Simulation summary

hybrid DFT (HSE06) run on CaMgRe2O6 (No. 26) finished: volume per atom = 11.1 Å3/atom
DFT (r2SCAN) run on AlSbF8 (No. 15) finished: volume per atom = 15.3 Å3/atom
r2SCAN+rVV10 run on indium monoselenide (InSe) (No. 12) finished: volume per atom = 29.2 Å3/atom
DFT (r2SCAN) run on PdGeO4 (No. 65) finished: volume per atom = 10.0 Å3/atom
DFT (r2SCAN) run on ScTi7Fe8 (No. 221) finished: volume per atom = 12.9 Å3/atom
rev-vdW-DF2 run on PtSnS3 (No. 160) finished: volume per atom = 20.8 Å3/atom
DFT (r2SCAN) run on La4As3 (No. 220) finished: volume per atom = 28.0 Å3/atom
DFT (r2SCAN) run on Au2TaF3 (No. 6) finished: volume per atom = 17.1 Å3/atom
DFT (r2SCAN) run on Zn2BeO3 (No. 14) finished: volume per atom = 10.2 Å3/atom
DFT (r2SCAN) run on MoCo3Ni3 (No. 44) finished: volume per atom = 11.4 Å3/atom
DFT (r2SCAN) run on CaNi2 (P6/mmm) finished: volume per atom = 17.7 Å3/atom
DFT (r2SCAN) run on LuIrO4 (No. 62) finished: volume per atom = 12.8 Å3/atom
DFT (r2SCAN) run on Ba3Ru2P4 (No. 15) finished: volume per atom = 26.0 Å3/atom
DFT (r2SCAN) run on Sc3Ru4Zn5 (No. 164) finished: volume per atom = 15.2 Å3/atom
DFT (r2SCAN) run on Sr2LaScO5 (No. 18) finished: volume per atom = 15.5 Å3/atom
DFT (r2SCAN) run on Nb4Mn3Be5 (No. 187) finished: volume per atom = 12.5 Å3/atom
DFT (r2SCAN) run on SrV3In5 (No. 191) finished: volume per atom = 23.0 Å3/atom
r2SCAN+rVV10 run on zirconyl nitrate (ZrO(NO3)2) (No. 148) finished: volume per atom = 14.1 Å3/atom
DFT (r2SCAN) run on Ni3CuAl4 (No. 123) finished: volume per atom = 12.0 Å3/atom
r2SCAN+U run on IrV2O5 (No. 9) finished: volume per atom = 10.5 Å3/atom
DFT (r2SCAN) run on tungsten diselenide (WSe2) (No. 12), NM calculation finished: volume per atom = 22.7 Å3/atom [lab value: WSe2 (P63/mmc): volume 20.26 Å³/atom (diffraction)]
DFT (r2SCAN) run on Sr3LaScN4 (No. 2) finished: volume per atom = 19.4 Å3/atom
r2SCAN+rVV10 run on CuRuO4 (No. 63) finished: volume per atom = 11.0 Å3/atom
r2SCAN+rVV10 run on BiCuInSe4 (No. 166) finished: volume per atom = 25.4 Å3/atom